Within Stillinger-Weber (force field), Hg4S2TeSe [#115] is found to have an elastic stiffness coefficient c44 of 23.80 GPa. klockmannite CuSe [P63/mmc] (+2.4% biaxial strain in the (0001) plane) was studied in revPBE, where its density of electronic states g(E) within roughly 0.4 eV on either side of the Fermi level equals 0.367 states/eV per atom. In the lab, unstrained BaNiS2 (P4/nmm) shows a volume of 21.82 Å³/atom (diffraction). BaNiS2 [P4/nmm] (+2% uniaxial strain along [001]) was studied in GGA-PBE, where its V/N equals 22 Å^3/atom. Within GGA-PBE, Nb3Mn8Si [#156] is found to have a lattice parameter along the a axis of 4.757 Å and a unit cell dimension c of 7.821 Å. Within WC, HgO [F-43m] (remark: doubtful: the cell is unstable against strain in DFT) is found to have an elastic stiffness coefficient c44 of -10.38 GPa. Within PBE+D3(BJ), CuO [#194] (+3% biaxial strain parallel to (0001)) is found to have a total energy per atom referenced to zero strain of 28.38 meV atom⁻¹ and a half-trace of the in-plane stress tensor (compression negative) of 10.76 GPa. Within r²SCAN, YSc4InN6 [#12] is found to have a minimum first-shell coordination distance d_min of Y of 2.307 Å and a distance from Y to its farthest first-shell neighbor of 2.376 Å. Within HSE, a 2D sheet of ThTe3 is found to have an EA of 4.6 eV. A 2D sheet of C (under an in-plane biaxial strain of +0.8%) was studied in GGA-PBEsol (remark: doubtful), where its WF equals 4.4 eV. Within GGA-PBE, Sr2NCl [#166] is found to have a ΔHf of -1.4 eV per atom. Within GW (G₀W₀@LDA), GaAl2PAs2 [P3m1] is found to have a theoretical band gap of 1.5 eV. Pt8Bi2Te [#123] (3 GPa) was studied in PET-OMAD-S (machine-learned potential), where its V/N equals 18 Å^3/atom. Within MS2, Si3GeSn2 [#44] is found to have a ΔHf of 0.2 eV per atom. Experimentally, SrGaSn (P63/mmc) has a volume of 27.91 Å³/atom (diffraction). Within GGA-PBEsol, SrGaSn [#194] is found to have a V/N of 27 Å^3/atom. GaAl2As3 [#156] was studied in GGA-PBEsol (remark: doubtful), where its mean electronic dielectric constant ε∞ equals 10.98 and its direction-averaged n(0) equals 3.313. Pb5Se2Te3 [#12] (-0.5% biaxial strain parallel to (001)) was studied in LDA (remark: doubtful: the gap is so narrow that the bands may be inverted), where its hole eff. mass (directional harmonic avg.) equals 0.071 m_e. Within GGA-PBEsol, Nb3Si5C4Ge4 [#6] is found to have a density of electronic states g(E) within roughly 0.4 eV on either side of the Fermi level of 0.338 states/eV per atom. Within GGA-PBE, La2WO6 [#121] is found to have a theoretical density of 6.083 g cm⁻³, an average nearest-neighbor distance of 2.082 Å, a lattice parameter along the a axis of 4.319 Å, a unit cell dimension c of 16.32 Å and an avg. NN distance at the W site (4 neighbors) of 1.797 Å. Cu2InGaO4 [#12] (7.5 GPa) was studied in GGA-PBEsol (remark: without LO-TO splitting), where its highest phonon wavenumber at q = 0 (without LO–TO splitting) equals 720 cm^-1. Cd6Se5Te [#8] (+1.5% biaxial strain parallel to (010)) was studied in MACE-MPA-0 (machine-learned potential), where its V/N equals 32 Å^3/atom. Within GGA-PBEsol, HgBe4Te5 [#82] is found to have a hole eff. mass (directional harmonic avg.) of 0.279 m_e. Within r²SCAN, CuCl2 [#123] is found to have a mean Fermi velocity ⟨vF⟩ of 4.490 10⁵ m/s. Within GGA-PBEsol, SiGe [#119] is found to have a ΔHf of 0.2 eV per atom. Na3BN2 [#14] (+1.6% (100) biaxial strain, out-of-plane dimension fixed) was studied in r²SCAN, where its theoretical lowest direct band-gap energy E_dir equals 2.268 eV.